DFT results

Formula  Space group  Case  measured  Functional  Result
Mg₇Si₃O₁₃  P-43n, cubic  -  -  r2SCAN+rVV10  wavenumber of the lowest optical phonon at the Γ point 97 cm-1; highest zone-centre vibrational frequency including the LO shift 1020 cm-1
YAgMgCl₆  P312, trigonal  -  -  r2SCAN+rVV10  mass density 3.21 g/cc; energy above the lowest-energy combination of other phases 23 meV per atom; cohesive energy per atom 3.98 eV atom⁻¹
AlPO₄  Cmmm, orthorhombic  -  AlPO4 (P3121): volume = 12.89 Å³/atom (diffraction)  hybrid DFT (HSE06)  mean atomic volume 8.0 Å³ per atom
BaGaH5  P63mc  -  -  DFT (r2SCAN)  mass density 4.07 g/cc; cohesive energy per atom 2.68 eV atom⁻¹
Ga₉As₇S₂Cl₂  Imm2, orthorhombic  temperature: 300, bands: hse06, carriers: electrons, doping: 19  -  derived from HSE06 and from r2SCAN's bands fitted to HSE06's (with spin-orbit coupling)  calculated band gap in the presence of spin-orbit coupling 1.44 eV
CsBeSb  P6₃/mmc, hexagonal  -  -  DFT (r2SCAN)  mass density 4.53 g/cc; cohesive energy per atom 2.67 eV atom⁻¹
LiMgNiIn  F-43m  -  -  DFT (r2SCAN)  net magnetic moment μ 0.00 μB per atom
ThCr2Si2-type LuIr₂Si₂  -  -  -  DFT (r2SCAN)  ΔE_f -1.12 eV atom⁻¹
RbLiO  Pnma, orthorhombic  -  -  DFT (r2SCAN)  ΔE_f -1.52 eV atom⁻¹
Cr₃GaN  P-4m2, tetragonal  -  -  DFT-LDA  attenuation length at a wavelength of 30.4 nm from time-dependent DFT 29.8 nm; attenuation length at a wavelength of 58.4 nm from time-dependent DFT 13.3 nm; R(30.4 nm) from TDDFT 0.22 %; R(58.4 nm) from TDDFT 8.6 %
tetragonal LaVO₄  -  temperature: 300  -  Boltzmann equation in r2SCAN  κ_l,avg at T = 300 K (r²SCAN) 8.1 W/(m K); minimum principal component of κ_ph(300 K) from the BTE at the r²SCAN level 7.12 W/(m K); ratio of largest to smallest principal lattice thermal conductivity at 300 K from the phonon Boltzmann equation at the r²SCAN level 1.41; r2SCAN BTE mode-averaged phonon linewidth normalized by frequency at 300 K 2.0 %; fraction of the phonon thermal conductivity carried by interband tunneling at 300 K (r2SCAN BTE) 4 %
Ni3PbBiS2  R-3m  -  -  DFT (PBEsol)  square-wire resistivity ρ (w = 8 nm, T = 300 K) 33.5 micro-ohm cm